Formula & Space group & Case & Theory & Remark & Result & experiment \\
\hline
Be1 Cd1 Te4 Zn2 & Cm, monoclinic & - & r2SCAN & - & length of lattice vector a 14.37 Å; unit-cell edge length b 4.307 Å; cell length c 7.497 Å; D$_{calc}$ 5.541 g/cm³; mean nearest-neighbor separation 2.576 Å; β (conventional cell) 99.76 ° & - \\
FeZn3Te4 & P-42m & - & PET-OMat-S (machine-learned potential) & - & Debye temperature derived from elastic moduli 216.8 K & - \\
SrCu2Sn2 & C2/m & +2% uniaxial strain along [001] & PBEsol & - & volume per atom 21.9 Å³/atom & - \\
KAgZn3O4 & Cm & +2.4% biaxial strain in the (010) plane & HSE06 & - & calculated energy band gap 1.63 eV & - \\
Al1 C1 O1 Y1 & R$\bar{3}$m, rhombohedral & - & LDA & doubtful: it includes the strain energy of another functional's geometry & enthalpy of formation -1.86 eV atom⁻¹ & - \\
Ca2 Pd3 Sb1 & R$\bar{3}$m, rhombohedral & - & MACE-MPA-0 (machine-learned potential) & - & Hill shear modulus 31.06 GPa; E$_{VRH}$ 81.48 GPa; elastic stiffness coefficient c$_{11}$ 118.3 GPa; elastic stiffness coefficient c$_{12}$ 35.69 GPa; elastic stiffness coefficient c$_{13}$ 51.96 GPa; elastic stiffness coefficient c$_{33}$ 139.5 GPa & - \\
magnesium selenate (MgSeO$_4$) & I$\bar{4}$, tetragonal & - & BLYP & - & lowest ω$_{opt}$(Γ) (< 0 if imaginary) 106.9 cm^-1 & - \\
Hf1 Rh1 Zr2 & P4/mmm, tetragonal & - & PBEsol & - & elastic stiffness coefficient c$_{13}$ 103.5 GPa; elastic stiffness coefficient c$_{33}$ 168.3 GPa; elastic stiffness coefficient c$_{44}$ 63.20 GPa; ν (Hill average) 0.333; polycrystalline longitudinal sound velocity 4.465 km s⁻¹; transverse elastic wave velocity in the polycrystal 2.232 km s⁻¹ & - \\
MnFe2Si & Fm-3m & +1.6% biaxial strain in the (110) plane & HSE06 & doubtful & volume per atom 12.4 Å³/atom & unstrained MnFe2Si (Fm-3m): volume 10.92 Å³/atom (diffraction) \\
Ag4 La1 Y1 & F$\bar{4}$3m, cubic & - & r2SCAN & - & D$_{calc}$ 8.167 g/cm³; mean nearest-neighbor separation 3.028 Å; length of lattice vector a 8.124 Å; average nearest-neighbor distance at the 6-coordinate Ag site 2.872 Å & - \\
Ba4 H1 I1 N2 & R$\bar{3}$m, rhombohedral & +0.75% [0001] uniaxial strain & PBEsol & - & lowest ω$_{opt}$(Γ) (< 0 if imaginary) 21.01 cm^-1 & - \\
Pb4Cd2SeTe5 & P3m1 & - & PET-OMat-S (machine-learned potential) & - & enthalpy of formation -0.39 eV atom⁻¹ & - \\
Ga1 La4 Mg3 & R$\bar{3}$m, rhombohedral & - & r²SCAN+SOC & - & volume per atom 30.0 Å³/atom & - \\
As2 Br1 Cl1 Sr4 & P2/m, monoclinic & - & HSE12s & - & volume per atom 32.5 Å³/atom & - \\
La1 Pt1 Te1 & P$\bar{6}$m2, hexagonal & - & HSE12 & - & Debye temperature derived from elastic moduli 239.7 K & - \\
Li1 Ni7 & Fm$\bar{3}$m, cubic & - & PET-OMat-S (machine-learned potential) & - & incompressibility 171 GPa & - \\